r²SCAN+rVV10 predicts that trigonal Se (P3121) has a volume of 27 Å³/atom. In the lab, it shows a volume of 27.26 Å³/atom (diffraction).
PBE predicts that B2 AuMg (Pm-3m) has an elastic constant C44 of 50.01 GPa, a Poisson's ratio (Hill average) of 0.336, a longitudinal speed of sound in a polycrystal of 3.466 km/s, a transverse speed of sound in a polycrystal of 1.725 km/s and an elastic Debye temperature of 219.8 K.
rSCAN predicts that trigonal SrGe2Si2 (#164) has an energy of formation of -0.1 eV/atom.
r2SCAN predicts that monoclinic ordered Ga0.25Al0.75Sb (#9) has a hole mass (harmonic mean over directions) of 0.162 m_e.
PBE gives monoclinic Sc2InYN4 (#10) a hole mass (harmonic mean over directions) of 0.420 m_e.
vdW-DF-cx predicts that rhombohedral ordered Cd0.5Zn0.5Se (#160) (under biaxial strain of +2% in the (0001) plane) has a volume of 26 Å³/atom.
HSE06 gives orthorhombic Sr2TiSnO6 (#25) a calculated smallest direct gap of 4.224 eV.
PBE gives tetragonal copper dioxide (#136) (remark: doubtful) an energy of formation of -0.1 eV/atom.
PBE gives MnFeB8 (C2/m) (on the lattice of MoFeB8) a net moment of 0.1 μB/atom.
GW (G0W0@PBE) predicts that rhombohedral ordered Ba0.5Sr0.5HfO3 (#160) has a calculated band gap of 5.2 eV.
SevenNet-0 (machine-learned potential) predicts that K2Sn2Si2O7 (P-3m1) (remark: without LO-TO splitting) has a top optical phonon of 941 cm-1.
rigid-ion Morse (force field) predicts that GeSnO4 (F-43m) has a shear modulus (Hill average) of 20.41 GPa, a Young's modulus (Hill average) of 57.06 GPa, an elastic constant C11 of 106.8 GPa, an elastic constant C12 of 86.10 GPa, an elastic constant C44 of 32.05 GPa and a Poisson's ratio (Hill average) of 0.398.
PET-OMAD-S (machine-learned potential) gives trigonal TaNbCN (#156) (remark: without LO-TO splitting) a top optical phonon of 688 cm-1.
PBEsol predicts that In3Ga5N8 (Pm) (+1.5% biaxial strain in the (001) plane, other dimensions held) has an energy relative to the unstrained cell of 6.490 meV/atom and a mean in-plane stress, positive in tension of 5.452 GPa.
r2SCAN predicts that hexagonal Pt2Al (#194) has an energy of formation of -0.8 eV/atom. Experiment gives Pt2Al (Pmma) a formation enthalpy of -264 kJ/mol (quoted from the de Boer 1988 and Pretorius 1991 compilations).
PBEsol gives cubic CuCr2Se4 (#227) ([001] axis strained uniaxially by +0.8%) a volume of 19 Å³/atom. As measured, unstrained CuCr2Se4 (Fd-3m) has a volume of 19.72 Å³/atom (293 K, diffraction).
PBE predicts that trigonal Si3Ge2Sn (#156) ([0001] axis strained uniaxially by +0.5%) has a volume of 24 Å³/atom.
revPBE gives an ultrathin sheet of ordered Hf0.5Ti0.5STe0.25Se0.75 (remark: doubtful: the gap is so narrow that the bands may be crossed or inverted) a calculated band gap of 0.1 eV.
GW (G0W0@PBE) predicts that tetragonal lutetium orthoniobate (#115) (remark: doubtful: the step to a band edge, which was taken from another method's bands, may not hold here) has a calculated band gap of 1.2 eV.
PBE predicts that cubic V2CrCo3Ga2 (#224) has a net moment of 0.1 μB/atom.
PBEsol gives InAlO3 (R32) a lattice constant a of 5.184 Å, a lattice constant c of 13.59 Å, a density of 5.977 g/cm³, a mean distance to the nearest neighbour of 1.972 Å, a shortest distance from In to its first shell of neighbours of 2.072 Å and a longest distance from In to its first shell of neighbours of 2.278 Å.
PBE predicts that cubic La3InSi (#221) has a density of states within about 0.2 eV of the Fermi level of 1.120 states/eV per atom, a shear modulus (Hill average) of 20.94 GPa, a Young's modulus (Hill average) of 52.89 GPa, an elastic constant C11 of 90.62 GPa, an elastic constant C12 of 10.52 GPa and an elastic constant C44 of 13.14 GPa.
PBE+D3(BJ) gives α-magnesium dichloride (under biaxial strain of +3% in the (0001) plane) a volume of 23 Å³/atom. In the lab, unstrained MgCl2 (R-3m) shows a volume of 21.88 Å³/atom (diffraction).
PBEsol gives Bi2RuFeO6 (R3) a volume of 12 Å³/atom.
CHGNet 0.3.0 (machine-learned potential) predicts that monoclinic Ca2GaVO6 (#14) has a lowest optical phonon at the zone centre (negative if imaginary) of -188.9 cm⁻¹.
PBE predicts that VCrSe2 (C2/m) (+2% biaxial strain in the (001) plane) has a net moment of 0.0 μB/atom.
PBE gives an ultrathin sheet of InSbSeTe2 (strained -0.5% along both in-plane axes) (remark: doubtful) an ionization energy of 5.4 eV.
PBEsol gives trigonal Ag2AuCl3 (#164) an energy of formation of -0.2 eV/atom.
LDA predicts that monoclinic ordered GeS0.25Se0.75 (#6) (under biaxial strain of -1% in the (001) plane) has a volume of 21 Å³/atom.
PET-OMAD-S (machine-learned potential) gives rhombohedral ordered ZnSe0.4Te0.6 (#160) a volume of 26 Å³/atom.
PBEsol gives tetragonal Ca3TiO5 (#140) (remark: doubtful) a mean electron mass of 1.66 m_e.
PET-MAD-S 1.6 (machine-learned potential) predicts that MgAgAs-type hafnium nickel stannide has a volume of 19 Å³/atom. In the lab, it shows a volume of 18.77 Å³/atom (diffraction).